Calculated properties

Cu (space group I4/mmm); DFT-LDA; cell volume per atom: 11.0 Å3/atom; vs observed: Cu (Fm-3m): volume = 11.81 Å³/atom (diffraction)
AsO<sub>3</sub>Ru (space group R3m, no. 160), +1.6% (0001) biaxial strain; DFT (PBEsol); cell volume per atom: 12.8 Å3/atom
CGeSi<sub>2</sub> (space group P3m1, no. 156), under 12 GPa pressure; DFT-LDA; cell volume per atom: 12.8 Å3/atom
ordered Hg<sub>0.25</sub>Zn<sub>0.75</sub>S<sub>0.75</sub>Te<sub>0.25</sub> (space group Cm, no. 8); SevenNet-l3i5 (machine-learned potential); cell volume per atom: 24.0 Å3/atom
Co<sub>6</sub>Ga<sub>2</sub>Mn<sub>3</sub>Sn (space group P-3m1, no. 164), -3.6% axial strain in the [0001] direction; CHGNet 0.3.0 (machine-learned potential); cell volume per atom: 12.2 Å3/atom
Al<sub>2</sub>O<sub>5</sub>Zr (space group Cmcm, no. 63), +3% (001) biaxial strain; rigid-ion Morse (force field); cell volume per atom: 11.6 Å3/atom
orthorhombic distrontium silicide, +1.5% (010) biaxial strain; DFT (PBE); cell volume per atom: 34.2 Å3/atom; vs observed: unstrained Sr2Si (Pnma): volume = 33.35 Å³/atom (diffraction)
ordered Si<sub>0.5</sub>Ge<sub>0.5</sub> (space group P6<sub>3</sub>/mmc, no. 194), +2.4% axial strain in the [11-20] direction; PET-OMat-S (machine-learned potential); cell volume per atom: 22.2 Å3/atom
zinc pyroarsenate (Zn<sub>2</sub>As<sub>2</sub>O<sub>7</sub>) (space group C2/m, no. 12), +1.5% (100) biaxial strain; PET-OMat-S+D3(BJ) (machine-learned potential); cell volume per atom: 12.4 Å3/atom; vs observed: unstrained Zn2As2O7 (C2/c): volume = 12.13 Å³/atom (240 K, diffraction)
Cr<sub>2</sub>P<sub>4</sub>TaW (space group Amm2, no. 38), under 3 GPa pressure; rSCAN; cell volume per atom: 13.5 Å3/atom
AgAlCo (space group I4mm, no. 107), +0.8% axial strain in the [001] direction; DFT (PBE); cell volume per atom: 14.0 Å3/atom
InB3N2P2 (space group P3m1); rev-vdW-DF2; cell volume per atom: 13.9 Å3/atom
hexagonal sodium antimonide, -0.75% (0001) biaxial strain; PET-OMAD-S (machine-learned potential); cell volume per atom: 28.5 Å3/atom; vs observed: unstrained Na3Sb (P63/mmc): volume = 29.48 Å³/atom (diffraction)
lutetium phosphate (LuPO<sub>4</sub>) (space group P2<sub>1</sub>/c, no. 14); DFT (PBEsol); cell volume per atom: 10.9 Å3/atom; vs observed: LuPO4 (I41/amd): volume = 11.44 Å³/atom (298 K, diffraction)
Pb2ZrTiO6 (space group Amm2); DFT (PBE); cell volume per atom: 14.4 Å3/atom
B2 CoFe (space group Pm-3m, no. 221); DFT (PBE) (remark: doubtful: the cells may differ in a second way, such as a distortion that only some of them made, so their differences needn't come from the stated change); cell volume per atom: 11.5 Å3/atom; vs observed: volume = 11.66 Å³/atom (diffraction)
ordered In<sub>0.4</sub>Ga<sub>0.4</sub>Al<sub>0.2</sub>As (space group F222, no. 22), Imm2 atomic arrangement with 0% mixed pairs; DFT (PBEsol); cell volume per atom: 24.9 Å3/atom
chalcopyrite CdSnAs2 (space group I-42d); DFT (PBEsol); cell volume per atom: 28.0 Å3/atom
ordered Mg<sub>0.5</sub>Zn<sub>0.5</sub>O (space group P4/mmm, no. 123), +2% axial strain in the [100] direction; PET-OMAD-S (machine-learned potential); cell volume per atom: 9.7 Å3/atom
Br<sub>6</sub>SnZn (space group R-3, no. 148); PET-OMat-S (machine-learned potential); cell volume per atom: 29.8 Å3/atom
MgO<sub>4</sub>Sn<sub>3</sub> (space group Amm2, no. 38), +0.8% (001) biaxial strain; PET-MAD-S 1.6+D3(BJ) (machine-learned potential); cell volume per atom: 17.7 Å3/atom
rhombohedral perovskite potassium niobate, +2% (0001) biaxial strain; SCAN; cell volume per atom: 13.4 Å3/atom; vs observed: unstrained KNbO3 (P4mm): volume = 12.98 Å³/atom (diffraction)
AsCd (space group Pbca, no. 61); PET-MAD-S 1.6 (machine-learned potential); cell volume per atom: 23.9 Å3/atom
Al4HfZrC5 (space group R3m), -0.75% biaxial strain in the (0001) plane; DFT (PBEsol); cell volume per atom: 11.7 Å3/atom